Within rVV10, WZr3Se4Te4 in P3m1 is found to have an electronic density of states near the Fermi level (within about 0.4 eV) of 0.551 states/eV per atom.
spinel MgV2O4 in Fd-3m (+1% biaxial strain in the (001) plane) was studied in GGA-PBEsol (remark: not the ground state), where its electronic density of states near the Fermi level (within about 0.4 eV) equals 0.641 states/eV per atom, its spin polarization around the Fermi energy equals 74.40 %, its highest spin magnetic moment among all atomic sites equals 1.515 μB, its strain energy per atom equals 0.932 meV atom⁻¹ and its ⟨σ_∥⟩ (tension positive) equals 1.128 GPa. When MgV2O4 (Fd-3m) is measured, the ordered moment is 0.47 μB (for V, the component along c, at a low temperature, by neutron diffraction, on a single crystal).
Within GGA-PBEsol, SrAgAs in No. 187 is found to have an electronic density of states near the Fermi level (within about 0.4 eV) of 0.205 states/eV per atom and a maximum zone-centre phonon frequency ω_max of the modelled cell of 214.0 cm-1.
Hg3PtSn8 in No. 221 was studied in GGA-PBEsol (remark: doubtful), where its electronic density of states near the Fermi level (within about 0.4 eV) equals 0.549 states/eV per atom.
BaCuGe3 in No. 107 was studied in HSE, where its electronic density of states near the Fermi level (within about 0.4 eV) equals 0.197 states/eV per atom.
Sr3Ca3Pt3Ag2Au in No. 5 (biaxially strained by +2.4% in the (100) plane) was studied in r²SCAN+SOC, where its electronic density of states near the Fermi level (within about 0.4 eV) equals 0.403 states/eV per atom, its strain energy per atom equals 8.672 meV atom⁻¹ and its ⟨σ_∥⟩ (tension positive) equals 2.093 GPa.
V2Ni3Pd in No. 25 was studied in r²SCAN, where its electronic density of states near the Fermi level (within about 0.4 eV) equals 0.818 states/eV per atom and its maximum zone-centre phonon frequency ω_max of the modelled cell equals 278.8 cm-1.
Within r²SCAN+D3(BJ), Ta2ZrSi3C6 in No. 156 is found to have an electronic density of states near the Fermi level (within about 0.4 eV) of 0.295 states/eV per atom.
Ga2AlNAs2 in Cm was studied in r²SCAN, where its electronic density of states near the Fermi level (within about 0.4 eV) equals 0.027 states/eV per atom.
Within r²SCAN, pyrite-type nickel disulfide is found to have an electronic density of states near the Fermi level (within about 0.4 eV) of 0.721 states/eV per atom, a Hill-averaged shear modulus G_H of 40.51 GPa, a VRH-averaged elastic modulus E of 108.5 GPa, a c11 of 140.9 GPa, a c12 of 97.99 GPa and a c44 of 61.87 GPa.
WNbS2Te2 in No. 8 was studied in HISS+SOC, where its electronic density of states near the Fermi level (within about 0.4 eV) equals 0.278 states/eV per atom.
Zr2SnPtSe4Te4 in No. 8 was studied in rev-vdW-DF2, where its electronic density of states near the Fermi level (within about 0.4 eV) equals 0.229 states/eV per atom.